Computed values

monoclinic Fr2N2Br (space group C2/m, monoclinic) was studied in DFT-PBEsol, where its volume equals 35.3 Å³/atom.

tetragonal CaTi2Ir3 (space group P4/mmm, tetragonal) was studied in DFT-PBEsol, where its volume equals 16.2 Å³/atom.

triclinic La4AlGa3O12 (space group P-1, triclinic) was studied in DFT-HSE06, where its volume equals 11.5 Å³/atom.

Within EAM (force field), tetragonal Fe3Co2 (space group I4/mmm, tetragonal) is found to have a volume of 11.4 Å³/atom.

Within DFT-HSE06, orthorhombic Cu2CdI4 (space group Fmm2, orthorhombic) is found to have a volume of 34.4 Å³/atom.

tetragonal La8As4SbP3 (space group I4/mmm, tetragonal) was studied in DFT-r2SCAN, where its volume equals 29.7 Å³/atom.

monoclinic Ba2ZnNAs (space group P21/m, monoclinic) was studied in PET-OMAD-S (machine-learned potential), where its volume equals 25.4 Å³/atom.

Within DFT-PBEsol, TaNb2VN4 (space group P3m1) is found to have a volume of 10.1 Å³/atom.

Hf2Zr10AlGaSb4 (space group Imm2) was studied in PET-OMAD-S (machine-learned potential), where its volume equals 21.4 Å³/atom.

Within DFT-PBEsol, monoclinic Ba6IrO2 (space group C2/m, monoclinic) is found to have a volume of 42.0 Å³/atom.

Within DFT-PBEsol, tetragonal Ni5AuCo2 (space group I4/mmm, tetragonal) is found to have a volume of 11.3 Å³/atom.

Within PET-OMAD-S (machine-learned potential), AgPd3Zn2Si4 (space group C2) is found to have a volume of 16.1 Å³/atom.

Within HISS, orthorhombic SnPtO4 (space group Cmmm, orthorhombic) is found to have a volume of 11.2 Å³/atom.

tetragonal Zr2SiAsTe2 (space group P-4m2, tetragonal) was studied in rev-vdW-DF2, where its volume equals 22.9 Å³/atom.

monoclinic AuHgS (space group C2/m, monoclinic) was studied in DFT-r2SCAN, where its volume equals 25.0 Å³/atom.

monoclinic Tl5BiSe4 (space group C2/m, monoclinic) was studied in DFT-HSE06, where its volume equals 33.3 Å³/atom.

Within PET-OMat-S (machine-learned potential), CdZn4SeTe4 (space group Imm2) is found to have a volume of 29.6 Å³/atom.

cubic Fe4Co8SiGe3 (space group Pm-3m, cubic) was studied in PET-OMat-S (machine-learned potential), where its volume equals 11.6 Å³/atom.

rhombohedral NaDySe2 (space group R-3m, rhombohedral) was studied in PET-OMat-S (machine-learned potential), where its volume equals 26.0 Å³/atom.

tetragonal Zr4Ag (space group I4/m, tetragonal) was studied in DFT-r2SCAN, where its volume equals 21.8 Å³/atom.

CaMgLa4Se5S (space group Pm) was studied in PET-OMat-S (machine-learned potential), where its volume equals 26.5 Å³/atom.

Within DFT-r2SCAN, RhPtGe (space group F-43m) is found to have a volume of 15.9 Å³/atom.

cubic ZrIrCuAl (space group F-43m, cubic) was studied in DFT-r2SCAN, where its volume equals 15.5 Å³/atom.

SnTaNbO6 (space group Cm) was studied in DFT-PBEsol, where its volume equals 14.4 Å³/atom.

Ge2Sb2Se5 (space group P-3m1) was studied in rev-vdW-DF2, where its volume equals 25.1 Å³/atom.

Mg3Tl2Ga3 (space group C2/m) was studied in DFT-PBEsol, where its volume equals 21.2 Å³/atom.

monoclinic Nb3Mo2CrN6 (space group C2/m, monoclinic) was studied in PET-OMat-S (machine-learned potential) (remark: not the ground state), where its volume equals 10.4 Å³/atom.

Fr2GeAs2 (space group Ibam) was studied in DFT-HSE06, where its volume equals 39.2 Å³/atom.

Within PET-MAD-S 1.6 (machine-learned potential), TaW3Mo (space group Fmm2) is found to have a volume of 16.3 Å³/atom.

Within DFT-r2SCAN, vacancy-ordered double perovskite Rb2HfCl6 is found to have a volume of 29.4 Å³/atom.

Within DFT-r2SCAN, Cr (space group Im-3m) is found to have a volume of 11.3 Å³/atom. Experimentally, it has a volume of 11.99 Å³/atom (diffraction).

Within PET-OMAD-S (machine-learned potential), monoclinic Sr2ScAgTe4 (space group P2/m, monoclinic) is found to have a volume of 30.3 Å³/atom.